Simulation summary

orthorhombic KLaO6Ru2 (space group Amm2), +3% biaxial strain in the (001) plane; MACE-MPA-0+D3(BJ) (machine-learned potential); energy relative to the unstrained cell 17.87 meV/atom; mean in-plane stress, positive in tension 7.704 GPa
Re2SSeTe2 (space group P3m1), on the lattice of W2SSeTe2; GGA-PBEsol; magnetic moment 0.00 μB per atom
monoclinic GeN8Si5 (space group Pm), -2% biaxial strain in the (001) plane; GFN1-xTB (tight binding); computed band gap 4.02 eV
tetragonal Pb5SSe4 (space group I4/mmm); HSE; computed smallest direct gap 0.670 eV
rhombohedral Mn2OSe (space group R-3m); GGA-PBEsol (remark: doubtful); density of states within about 0.2 eV of the Fermi level 0.033 states/eV per atom
orthorhombic AlAsGaN (space group Pmm2), -3% uniaxial strain along [001], other dimensions held; GGA-PBEsol; mean distance to the nearest neighbour 2.072 Å; shortest distance from As to its first shell of neighbours 2.341 Å; longest distance from As to its first shell of neighbours 2.362 Å
trigonal AlAsIn2Sb2 (space group P3m1), +2.4% biaxial strain in the (0001) plane, other dimensions held; GGA-PBEsol; mean distance to the nearest neighbour 2.671 Å; shortest distance from Sb to its first shell of neighbours 2.739 Å; longest distance from Sb to its first shell of neighbours 2.837 Å
AgIn (space group P4/mmm); DFT-LDA; volume 19.2 Å³ per atom
tetragonal O4PaY (space group I4_1/amd), +4.5% biaxial strain in the (001) plane; r²SCAN; volume 13.8 Å³ per atom
orthorhombic Al4GaP5 (space group Imm2); r²SCAN; hole mass (harmonic mean over directions) 0.337 m_e
trigonal C2NbSi (space group P3m1), +2.4% uniaxial strain along [0001]; GGA-PBEsol; volume 12.2 Å³ per atom
trigonal InNPSb (space group P3m1), -1% biaxial strain in the (0001) plane; PBE+D3(BJ); strain normal to the (0001) plane 0.355 %
rhombohedral SeTeZn2 (space group R3m); HSE; computed band gap 1.57 eV; vs experiment: ZnSe0.5Te0.5 (alloy, F-43m): band gap = 2.3 eV
orthorhombic Si2TaZr (space group Pmmm); GGA-PBE; volume 16.9 Å³ per atom
cubic Cs2H6InTi (space group Fm-3m); r²SCAN (remark: doubtful: it includes the strain energy of another functional's geometry); formation energy -0.07 eV per atom
CaIn (space group I4/mmm); r2SCAN+rVV10; density of states within about 0.4 eV of the Fermi level 0.390 states/eV per atom
wurtzite gallium(III) arsenide (space group P6_3mc), +1.5% biaxial strain in the (0001) plane, other dimensions held; GFN1-xTB (tight binding); energy relative to the unstrained cell 4.461 meV/atom; mean in-plane stress, positive in tension 1.928 GPa
orthorhombic Cd2SeTe2Zn (space group Imm2), +3% biaxial strain in the (100) plane; r²SCAN; electron effective mass 0.08 electron masses
LaPdCdCu (space group F-43m); SevenNet-0 (machine-learned potential); formation energy -0.44 eV per atom
trigonal Hf2SSe2Te (space group P3m1), at 1 GPa; rev-vdW-DF2; density of states within about 0.2 eV of the Fermi level 0.169 states/eV per atom
cubic Ba2O6TiZr (space group Fm-3m), -3.6% uniaxial strain along [001]; SCAN; computed band gap 2.75 eV; vs experiment: unstrained Ba2O6TiZr (alloy, Pm-3m): band gap = 3.3 eV (diffuse reflectance)
hcp Ni (space group P63/mmc); revPBE (remark: without LO-TO splitting); highest zone-center phonon 223 cm⁻¹
Bi2VSbO8 (space group I-4), on the lattice of Bi2VAsO8; GGA-PBE; hole mass (harmonic mean over directions) 1.220 m_e
GeSiO3 (space group Amm2); PET-OMat-S (machine-learned potential) (remark: without LO-TO splitting); highest zone-center phonon 902 cm⁻¹
tetragonal KMgN2Sc (space group P-4m2); AM05; lowest optical phonon at the zone centre (negative if imaginary) 55.04 cm⁻¹
monoclinic HfSe4Zr (space group C2/m), +4.5% shear strain between [010] and [001]; PET-OMat-S+D3(BJ) (machine-learned potential); lowest optical phonon at the zone centre (negative if imaginary) 61.09 cm⁻¹
tetragonal Co2PdSi6 (space group I4/mmm); SevenNet-0 (machine-learned potential); formation energy -0.42 eV per atom
trigonal STeV (space group P3m1), on the lattice of HfSTe; r2SCAN+rVV10; magnetic moment 0.41 μB per atom
orthorhombic CuNiRh (space group Fmm2); DFT-LDA; computed band gap 0.00 eV
thallous bromide, atomically thin sheet, +3.2% biaxial strain in its plane; DFT-LDA; lowest optical phonon at the zone centre (negative if imaginary) 22.35 cm⁻¹
tetragonal Cu2GeLi4Sb (space group P-4m2), +1.2% biaxial strain in the (100) plane; GGA-PBE; computed band gap 0.00 eV
cubic AgMo3 (space group Pm-3m); GGA-PBEsol; bulk modulus 244 GPa